DFT results

We ran DFT (PBE) on the europium palladium arsenide EuPdAs in P6$_{3}$/mmc and found that its maximum local moment m$_{max}$ is 6.64 Bohr magnetons, its spontaneous magnetization is 1.14 T, its absolute DOS spin polarization at E$_{F}$ is 83 % and its energy gain of the FM state over the most stable alternative spin configuration is 4 meV per magnetic atom.
When the niobium molybdenum boride NbMo$_{2}$B$_{6}$ in P6/mmm is calculated with DFT (r2SCAN), the formation energy is -0.4 eV/atom.
We ran hybrid DFT (HSE06) on BiIO$_{3}$Ra$_{2}$ in P2$_{1}$/m and found that its computed minimum direct energy gap is 4.39 eV.
We ran DFT (r2SCAN) on As$_{2}$PSi$_{3}$ in Amm2 and found that its cell volume per atom is 25 Å³/atom.
We ran r²SCAN+rVV10 on CsOH·2H2O in P4mm and found that its cell volume per atom is 11 Å³/atom. In experiments on CsH5O3 (Pca21), the volume is 11.31 Å³/atom (diffraction).
When the lithium barium iodide Li$_{4}$BaI$_{5}$ in P4/nmm is calculated with DFT (r2SCAN), the density ρ is 4.16 g cm⁻³, the formation energy ΔE$_{cp}$ relative to the most competing phases is 79 meV per atom and the crystal binding energy relative to isolated atoms is 2.84 eV/atom.
We ran DFT (r2SCAN) on HN$_{3}$OSi$_{3}$ in Pm and found that its density ρ is 2.20 g cm⁻³, its formation energy ΔE$_{cp}$ relative to the most competing phases is 46 meV per atom and its crystal binding energy relative to isolated atoms is 5.57 eV/atom.
When Br$_{4}$STi$_{2}$ in Cm is calculated with r²SCAN+rVV10, the density ρ is 4.24 g cm⁻³, the formation energy ΔE$_{cp}$ relative to the most competing phases is 44 meV per atom and the crystal binding energy relative to isolated atoms is 4.15 eV/atom.
We ran DFT (r2SCAN) on ZnCoMnO3 in Cc (remark: the magnetic order is undecided) and found that its net magnetic moment μ is 0.3 Bohr magnetons per atom.
When BiFTe in P3m1 is calculated with hybrid DFT (HSE06), the computed energy gap is 1.6 eV.
We ran HSEsol on the cesium sodium bismuth oxide CsNaBi$_{2}$O$_{4}$ in C2 and found that its computed minimum direct energy gap is 2.97 eV, its density ρ is 6.47 g cm⁻³ and its formation energy ΔE$_{cp}$ relative to the most competing phases is 92 meV per atom.
When the zirconium vanadium antimonide ZrVSb in P4/nmm is calculated with DFT (r2SCAN), the formation energy is -0.5 eV/atom.
When the titanium niobium bromide TiNb$_{2}$Br$_{6}$ in P1 is calculated with r²SCAN+D4, the cell volume per atom is 26 Å³/atom.
We ran r²SCAN+rVV10 on LiBa2SrN in Cmcm and found that its formation energy is -0.4 eV/atom.
When the barium iron oxide Ba$_{4}$Fe$_{2}$O$_{7}$ in P4/mmm is calculated with r²SCAN+U, the maximum local moment m$_{max}$ is 3.73 Bohr magnetons, the spontaneous magnetization is 0.00 T and the energy gain of the FM state over the most stable alternative spin configuration is -177 meV per magnetic atom.
When the potassium palladium telluride K$_{2}$PdTe in Cmcm is calculated with DFT (r2SCAN), the formation energy is -0.8 eV/atom.
When K$_{3}$Mn$_{2}$O$_{8}$Si$_{2}$ in P2 is calculated with DFT (PBE), the net magnetic moment μ is 0.0 Bohr magnetons per atom.
We ran DFT (r2SCAN) on the cerium rhenium boride CeRe$_{2}$B$_{6}$ in Immm and found that its bulk modulus is 274 GPa.
We ran DFT (r2SCAN) on the uranium iron silicide UFeSi in Pnma and found that its formation energy is -0.4 eV/atom.
When the cesium yttrium mercury fluoride CsYHgF$_{6}$ in Pmmm is calculated with DFT (r2SCAN), the formation energy is -3.1 eV/atom.
We ran r²SCAN+U on monoclinic ferric arsenate and found that its density ρ is 4.30 g cm⁻³ and its formation energy ΔE$_{cp}$ relative to the most competing phases is -31 meV per atom. When it is measured, the density is 4.32 g/cm³ (monoclinic, single crystal, specific gravity).
When the manganese selenide Mn$_{2}$Se$_{3}$ in R3m is calculated with DFT (r2SCAN), the net magnetic moment μ is 1.6 Bohr magnetons per atom.
When GaO(OH) in Cm is calculated with an optimally tuned hybrid (PBE-based), the tuned short-range Fock exchange fraction α is 26.8 % and the spread of the Wannier function used for tuning is 0.98 Å².
When the lanthanum magnesium beryllium oxide La$_{2}$MgBe$_{2}$O$_{6}$ in R$\bar{3}$m is calculated with DD-r²SCANH with spin-orbit coupling, the computed energy gap is 5.8 eV.